According to rigid-ion Morse (force field), MgZn3O4 (space group Pmm2) (-3% biaxial strain in the (001) plane) has a lowest Γ-point phonon frequency excluding acoustic modes (imaginary reported as negative) of 77.27 1/cm.
At the PBE level, TiCoSi (space group Pnma) (-1.5% uniaxial strain along [010]) shows a cell length a of 6.145 Å, a b-axis lattice constant of 3.657 Å, a cell length c of 6.943 Å, a mass per unit volume of 5.742 g cm⁻³, a mean distance to the closest neighbouring atom of 2.387 Å and a distance from silicon to the closest atom in its first coordination shell of 2.278 Å. In experiments on TiCoSi (Pnma), a = 6.1 Å (powder, Guinier X-ray diffraction, on the paper's own axes).
According to PBE, rock salt LaAs (space group Fm-3m) (+4.5% (001) biaxial strain, out-of-plane dimension fixed) (remark: doubtful) has a density of states N(E) averaged over approximately E_F ± 0.2 eV of 0.065 states/eV per atom.
According to LDA, AlTiGeN (space group P-6m2) (at 1.5 GPa) has a mean atomic volume of 15.0 Å³/atom.
According to PBE, the lead zirconium tin oxide Pb2ZrSnO6 (space group P4/mmm) has a mean atomic volume of 14.5 Å³/atom.
According to PBE, γ′-WCo3 has a density of states N(E) averaged over approximately E_F ± 0.2 eV of 0.649 states/eV per atom, an average v_F of 2.402 10⁵ m/s, a spin polarization near E_F of -19.89 % and a largest atomic spin magnetic moment of 0.317 μB.
At the r2SCAN+rVV10 level, h-BN shows a mean atomic volume of 8.9 Å³/atom. In the lab, BN (P63/mmc) shows a volume of 9.04 Å³/atom (diffraction).
At the PBEsol level, LaFe2 (space group Fd-3m) (spins alternating (001) planes) shows a mass per unit volume of 8.702 g cm⁻³ and a mean distance to the closest neighbouring atom of 2.671 Å.
At the PBE level, Sn2GeSe3 (space group P-3m1) (applied [11-20]–[0001] shear of +1.5%) shows a mean distance to the closest neighbouring atom of 2.924 Å, a distance from tin to the closest atom in its first coordination shell of 2.989 Å and a distance from tin to the furthest atom in its first coordination sphere of 3.030 Å.
At the MACE-MPA-0 (machine-learned potential) level, the Li-Rh-Mg-Pb compound Li4Rh2MgPb (space group R3m) (remark: without LO-TO splitting) shows an ω_max(Γ) of 369 1/cm.
At the PBE level, La3Ti2N3O4 (space group I-4m2) (+1% uniaxial deformation along [110]) shows a directional harmonic mean hole mass ⟨1/m_h*⟩⁻¹ of 0.595 m₀, an E_strain of 0.898 meV per atom and a uniaxial stress (tension positive) of 2.276 GPa.
At the PBE level, the bismuth gallium oxide BiGaO3 (space group R-3c) shows a directional harmonic mean hole mass ⟨1/m_h*⟩⁻¹ of 1.081 m₀.
According to PET-OMat-S (machine-learned potential), ordered GaP0.25As0.75 (space group R3m) (+1% (0001) biaxial strain, out-of-plane dimension fixed) has an E_strain of 2.313 meV per atom and an average of the two in-plane principal stresses (tension taken as positive) of 1.551 GPa.
At the GFN1-xTB (tight binding) level, ordered TiSe0.5S0.5 (space group Imm2) (+1.5% isotropic strain within the (100) plane) shows a density of states N(E) averaged over approximately E_F ± 0.2 eV of 2.774 states/eV per atom, an average v_F of 0.521 10⁵ m/s, an E_strain of 4.179 meV per atom and an average of the two in-plane principal stresses (tension taken as positive) of 2.327 GPa.
According to r2SCAN, the strontium ruthenium manganese oxide SrRu2Mn2O9 (space group Cmcm) has a net spin moment of 0.95 μ_B/atom.
At the PBE+D3(BJ) level, MgZnSi2O6 (space group R3) shows a directional harmonic mean hole mass ⟨1/m_h*⟩⁻¹ of 2.224 m₀.
At the PBE level, ZrSiC2 (space group P3m1) (remark: doubtful) shows a directional harmonic mean hole mass ⟨1/m_h*⟩⁻¹ of 0.357 m₀.
At the HSE06@PBE level, Al5BP6 (space group Cm) (using the Ga5BP6 cell parameters) shows a calculated direct gap E_g,dir of 2.218 eV.
According to LDA, TlGaSSe (space group P3m1) (remark: doubtful: it includes the strain energy of another functional's geometry) has a ΔE_f of -0.35 eV/atom.
According to HSE06, ScGaN2 (space group P3m1) (on the lattice of InGaN2) has a calculated E_g of 2.96 eV.
At the r2SCAN+rVV10 level, ordered Mo0.75W0.25Te2 (space group Imm2) (+1% isotropic strain within the (010) plane) shows a mean atomic volume of 26.2 Å³/atom.
According to non-SCC DFTB (tight binding), quartz (SiO2) (space group P3221) has a mean atomic volume of 12.3 Å³/atom. In the lab, it shows a volume of 12.56 Å³/atom (diffraction).
According to GW (G0W0@PBE), ordered In0.75Ga0.25S (space group P3m1) (using the In3GaSe4 cell parameters) has a calculated E_g of 1.01 eV.
At the PBE level, the manganese ruthenium platinum carbide Mn6RuPtC2 (space group P4/mmm) (using the Mn6RuPtN2 cell parameters) (remark: doubtful) shows a net spin moment of 0.91 μ_B/atom.
At the PBEsol level, Pb2SeTe (space group Pmc21) (+3% biaxial strain in the (100) plane, other dimensions held) shows an average of the two in-plane principal stresses (tension taken as positive) of 1.875 GPa.
At the r2SCAN level, the barium aluminum tin oxide BaAl2SnO6 (space group I-42m) shows a calculated E_g of 1.31 eV.
According to PET-OMAD-S+D3(BJ) (machine-learned potential), ordered WSe1.5S0.5 (space group Cm) (+2.4% isotropic strain within the (001) plane) has a mean atomic volume of 18.9 Å³/atom.
At the PET-OMat-S (machine-learned potential) level, the silver tantalum phosphide AgTaP2 (space group R-3m) shows a mean atomic volume of 17.3 Å³/atom.
At the PBEsol level, the barium iron sulfide BaFe2S4 (space group P6322) (+1% uniaxial deformation along [11-20]) shows a cell length c of 10.96 Å, a mass per unit volume of 3.629 g cm⁻³, a mean distance to the closest neighbouring atom of 2.323 Å, a distance from barium to the closest atom in its first coordination shell of 3.309 Å, a distance from barium to the furthest atom in its first coordination sphere of 3.492 Å and an avg. transverse strain ε_T of -0.300 %.
According to PBEsol, B3Sb2As (space group Imm2) (+1.5% isotropic strain within the (001) plane) (remark: doubtful) has a relative permittivity ε_r (electronic contribution, averaged over directions) of 11.26 and a long-wavelength index of refraction (isotropic average) of 3.356.
At the PBEsol level, a two-dimensional structure of molybdenum selenide MoSe2 (in-plane ε_xx = ε_yy = -1%) shows an E_strain of 2.902 meV per atom and an average in-plane stress (tensile positive) of -1.498 N/m.
According to LDA, the Co-Ni-Cu compound Co2NiCu (space group I4/mmm) has a net spin moment of 0.96 μ_B/atom.